Simulation summary

compound; symmetry; case; method; remark; result; lab value
Mo2 Se3 Te1; P3m1, No. 156; uniaxial strain ε = -0.5% along [112̄0]; MACE-MPA-0+D3(BJ) (machine-learned potential); -; "E_strain 0.225 meV atom⁻¹; uniaxial stress (tension positive) -0.693 GPa"; -
In2 P1 Sb1; P4̄m2, No. 115; -; WC; -; lowest zone-centre optic mode frequency (negative when imaginary) 45.73 cm⁻¹; -
Sr2ZrRuO6; P4/mmm; -; PBE; -; cell volume per atom 13.6 Å^3/atom; -
Al2 Mn1 Ni3; P4/mmm, No. 123; -; PBEsol; without LO-TO splitting; highest optical phonon frequency at Γ 343 cm⁻¹; -
Al1 As2 Ga1 In2 Sb2; Fmm2, No. 42; -; PBEsol; -; cell volume per atom 28.4 Å^3/atom; -
Ba4 Mg1 O15 Zr5; Cmmm, No. 65; -; r2SCAN; doubtful; hole effective mass m_h* harmonically averaged over directions 1.935 m_e; -
GaB2N2Sb; Cm; -; PBE+D4; -; cell volume per atom 14.3 Å^3/atom; -
Nb1 O8 Ti3; Cm, No. 8; -; r2SCAN; -; cell volume per atom 12.4 Å^3/atom; -
Nb4VN5; P-6m2; +1% biaxial strain in the (0001) plane; PET-OMat-S (machine-learned potential); -; cell volume per atom 10.8 Å^3/atom; -
Nb1 O6 Sr2 Zr1; P4/mmm, No. 123; -; PBE; -; cell volume per atom 14.0 Å^3/atom; -
Al2 As3 Ga1 In1 Sb1; Cm, No. 8; Cm-type order, 46% pairs of dissimilar atoms; r2SCAN; -; "lattice constant a 13.84 angstrom; cell length b 4.171 angstrom; lattice parameter c 7.238 angstrom; theoretical density 4.720 g/cm^3; average nearest-neighbor distance 2.500 angstrom"; -
Au1 Ni3; Imm2, No. 44; +1.5% biaxial strain parallel to (010); MACE-MPA-0 (machine-learned potential); -; cell volume per atom 13.0 Å^3/atom; -
Al1 Fe2 Mo1; I4/mmm, No. 139; -3% biaxial strain parallel to (001); PBE; -; "lattice constant a 4.068 angstrom; lattice parameter c 5.930 angstrom; theoretical density 7.942 g/cm^3; average nearest-neighbor distance 2.517 angstrom; minimum first-shell coordination distance d_min of Mo 2.517 angstrom; maximum first-shell Mo–neighbour separation r_max 2.517 angstrom"; -
beta-gallium monoselenide; P6₃/mmc, No. 194; -1.5% biaxial strain parallel to (0001); r2SCAN0; -; computed bandgap energy 2.82 eV; unstrained GaSe (P63/mmc): band gap 2.0 eV
L12 CoNi₃; -; -; MEAM (force field); -; "longitudinal sound velocity v_l (polycrystalline) 6.027 km s⁻¹; polycrystalline transverse sound velocity 3.268 km s⁻¹; Θ_D (elastic) 488.4 K"; -
Pd1 Pt3 Si4 Zr4; Pm, No. 6; -; SevenNet-l3i5 (machine-learned potential); -; lowest zone-centre optic mode frequency (negative when imaginary) 79.31 cm⁻¹; -
Cd1 Ge1 In2 O6; P6̄m2, No. 187; -; PBEsol; -; formation energy from the elements -1.38 eV atom⁻¹; -
Ag2 Ni1 Sn1; F4̄3m, No. 216; ε = -1.5% along [001], all other strain components zero; WC; -; "DOS near E_F (about ±0.2 eV) 0.432 states/eV per atom; ⟨v_F⟩ 7.734 10⁵ m/s; E_strain 1.261 meV atom⁻¹; uniaxial stress (tension positive) -1.855 GPa"; -
Zn2SnGeO6; R3; -; rigid-ion Morse (force field); -; "second-order elastic constant C44 105.8 GPa; VRH Poisson's ratio 0.279; longitudinal sound velocity v_l (polycrystalline) 7.228 km s⁻¹; polycrystalline transverse sound velocity 4.003 km s⁻¹; Θ_D (elastic) 611.9 K"; -
RuCoPtSi6; P3m1; +0.75% shear strain between [1-100] and [0001]; PET-MAD-S 1.6 (machine-learned potential); -; "E_strain 0.100 meV atom⁻¹; stress in shear 0.346 GPa"; -
Mo1 S4 W1; P6̄m2, No. 187; +0.5% biaxial strain parallel to (0001); PBE+D3(BJ); -; "lattice constant a 3.168 angstrom; lattice parameter c 12.10 angstrom; theoretical density 6.446 g/cm^3; average nearest-neighbor distance 2.407 angstrom; minimum first-shell coordination distance d_min of W 2.410 angstrom; maximum first-shell W–neighbour separation r_max 2.410 angstrom"; -
Ge1 Rb4 S4; P4̄3m, No. 215; -1.5% biaxial strain parallel to (001); HSE06@PBE; -; computed min. direct gap 3.439 eV; -
Cu2 O4 Sn1 Zn1; P4mm, No. 99; at 2 gigapascals; revPBE+D3(BJ); -; DOS near E_F (about ±0.2 eV) 0.266 states/eV per atom; -
B2NP; R3m; -; PBE; -; formation energy from the elements -0.26 eV atom⁻¹; -
Co2 Fe1 Ni1; C2/m, No. 12; -; SCAN; -; magnetic moment per atom 1.83 μ_B/atom; -
Co4NiAl5; P4/m; -3.6% biaxial strain in the (001) plane, other dimensions held; PBEsol; -; "DOS near E_F (about ±0.2 eV) 0.572 states/eV per atom; maximum spin magnetic moment on a single atom 0.000 μ_B"; -
Co3 Fe2 Pt2; I4/mmm, No. 139; -; MACE-MPA-0 (machine-learned potential); -; "second-order elastic constant C44 114.5 GPa; VRH Poisson's ratio 0.308; longitudinal sound velocity v_l (polycrystalline) 4.971 km s⁻¹; polycrystalline transverse sound velocity 2.619 km s⁻¹; Θ_D (elastic) 372.4 K"; -
Bi1 Ti3; P6₃/mmc, No. 194; -; PET-OMAD-S (machine-learned potential); -; cell volume per atom 18.0 Å^3/atom; -
Ba1 Cd1 Sn2; Amm2, No. 38; -; RPBE+SOC; -; DOS near E_F (about ±0.2 eV) 0.437 states/eV per atom; -
O8 Ru3 Ti1; C2/m, No. 12; -; LDA; -; cell volume per atom 10.1 Å^3/atom; -
TaMo2CrN4; P-6m2; -; PBE; -; computed bandgap energy 0.00 eV; -
Ge2 Hf1 O8 Sn1; I4̄m2, No. 119; -; PBE; -; "theoretical density 6.580 g/cm^3; average nearest-neighbor distance 1.837 angstrom; lattice constant a 6.720 angstrom; lattice parameter c 6.375 angstrom; mean distance d_avg of the 8 nearest atoms from the Sn site 2.227 angstrom"; -